| formula | space group | system | method | remark | result | experimental value |
|---|---|---|---|---|---|---|
| In₃GaN₄ | Pmn2₁, #31 | - | r2SCAN | - | mass density 6.76 g cm⁻³; energy relative to competing phases 15 meV atom⁻¹; cohesive energy per atom 3.86 eV atom⁻¹ | - |
| Th₂HfO₆ | Immm, #71 | - | r2SCAN+rVV10 | - | weighted surface energy of the Wulff shape 1.08 J/m2; Wulff area ratio A_{hkl}/A_total for the dominant form 55 %; equilibrium morphology flatness 1.06; crystal elongation from the Wulff construction 1.08; particle sphericity from the Wulff construction 0.84; formation energy of a 5 nm nanoparticle -3.884 eV atom⁻¹ | - |
| Ru₂TaIn | Fm-3m, #225 | - | r2SCANh | - | formation energy per atom -0.55 eV atom⁻¹ | - |
| BaZr4N6 | P2/c | - | revTPSS | - | mass density 5.70 g cm⁻³ | - |
| Ti8NiPt8Ge8 | F-43m | - | r2SCAN | - | average volume per atom 17.0 Å³/atom | - |
| Mn₂TaWN₄ | Pmmn, #59 | - | r2SCAN | - | highest magnetic moment on any atom 3.82 μB; magnetization 0.00 T; Fermi-level spin polarization magnitude 0.00 %; ferromagnetic stabilization energy relative to the lowest competing magnetic order -74 meV per magnetic atom | - |
| ferroelectric lithium tantalate | R3c, #161 | - | HSE06 | - | formation energy per atom -2.80 eV atom⁻¹ | formation enthalpy -1419.2 kJ/mol (hexagonal, 298 K) |
| Cd₄AuAl(BF₄)₄F₁₂(0 0 1) surface | P-1, #2 | - | DD-RSH-CAM, as a correction to r2SCAN+rVV10 | - | IP (DD-RSH-CAM) 15.01 eV; electron affinity χ calculated with DD-RSH-CAM 8.12 eV | - |
| Ag2BeGeSe4 | I-4 | - | r2SCAN | - | formation energy per atom -0.41 eV atom⁻¹ | - |
| Sr₄La₂Bi₂Mg₃NiTa₂Sb₂O₂₄(0 1 1) surface | P-1, #2 | against: InP | r2SCAN | from the mean of two faces 1.0 eV apart; about 1.5 eV more on a face of like energy | semilocal ionization energy 4.37 eV; semi-local DFT electron affinity (EA) 1.40 eV | - |
| LiPdCuSn | F-43m | - | r2SCAN+rVV10 | - | average volume per atom 15.0 Å³/atom | - |
| La₃AsS₂ | I4/mmm, #139 | - | a learned potential, quasi-harmonic to first order, on a structure that the potential relaxed and DFT didn't | - | axial thermal expansivity (1/c)(dc/dT) at 300 K from an ML potential 8.9 10⁻⁶/K | - |
| L12 MnPt₃(1 1 1) surface | - | - | r2SCAN | - | meta-GGA (r2SCAN) adsorption energy for *H -0.57 eV; meta-GGA (r2SCAN) adsorption energy for *S -1.60 eV; r²SCAN adsorption energy difference ΔE_H* − ΔE_S* 1.02 eV | - |
| FeCoB₈ | P-4m2, #115 | - | r2SCAN | - | average volume per atom 6.7 Å³/atom | - |
| (CH₄)(S₈) | P2, #3 | - | r2SCAN+rVV10 | - | average volume per atom 20.2 Å³/atom | - |
| Ag₄Au₄In | C2/m, #12 | - | r2SCAN | - | mass density 13.82 g cm⁻³; energy relative to competing phases 35 meV atom⁻¹; cohesive energy per atom 3.15 eV atom⁻¹; density of states at the Fermi level 0.27 per eV per atom | - |
| KCr₂₂S₃₆ | P-1, #2 | - | r2SCAN | - | weighted surface energy of the Wulff shape 0.22 J/m2; Wulff area ratio A_{hkl}/A_total for the dominant form 78 % | - |
| TiV47Ga15BC16 | P1 | - | r2SCAN | - | elastic modulus 247 GPa | - |
| Ti₃Cr₂Tc₂ | R-3m, #166 | - | r2SCAN | - | computed bandgap energy 0.00 eV | - |
| SrCaO2 | P4/mmm | - | r2SCAN | - | net spin moment 0.00 Bohr magnetons per atom | - |
| Ba₃CaTi₄O₁₂ | Im-3m, #229 | - | r2SCAN | - | net spin moment 0.00 Bohr magnetons per atom | - |
| Ca₂Mg₂ThGe₃O₁₂ | I-42d, #122 | - | r2SCAN+U, scaled to measurement | - | Eem(Mn²⁺) from r²SCAN+U 1.78 eV | - |
| Bi(TeO₃)I | Pmn2₁, #31 | - | HSE06 | - | average volume per atom 27.1 Å³/atom | Bi(TeO3)I (P4/nmm): volume 19.68 Å³/atom (293 K, diffraction) |
| CsSc3Te4 | R-3m | - | r2SCAN+rVV10 | - | formation energy per atom -1.39 eV atom⁻¹ | - |
| Ir3Pt19Cu2Si12 | P-42m | - | r2SCAN | - | bulk modulus B 228 GPa | - |
| Sc₃Zr₆Hg₄B₁₆ | P-3m1, #164 | - | r2SCAN | - | average volume per atom 12.3 Å³/atom | - |
| Cs₂PbC₁₄Bi₆ | P-3, #147 | - | r2SCAN+rVV10 | - | bulk modulus B 56 GPa | - |
| NiNb₃F₁₈(0 0 1) surface | P-1, #2 | - | r2SCAN+rVV10 | - | semilocal ionization energy 10.28 eV; semi-local DFT electron affinity (EA) 9.31 eV | - |
| CuV2O6 | P21/c | - | r2SCAN, at 300 K with vibrations | - | equilibrium volume at 300 K (r2SCAN + phonons) 13.01 Å³/atom | - |
| Zr₂W₃Re | P6₃/mmc, #194 | - | r2SCAN | - | average volume per atom 18.2 Å³/atom | - |
| SrCa(O₂)₂ | P2₁/c, #14 | - | HSEsol | - | average volume per atom 13.0 Å³/atom | - |
| MgThN₂ | R-3m, #166 | - | r2SCAN | - | shear modulus G 45 GPa; elastic modulus 120 GPa | - |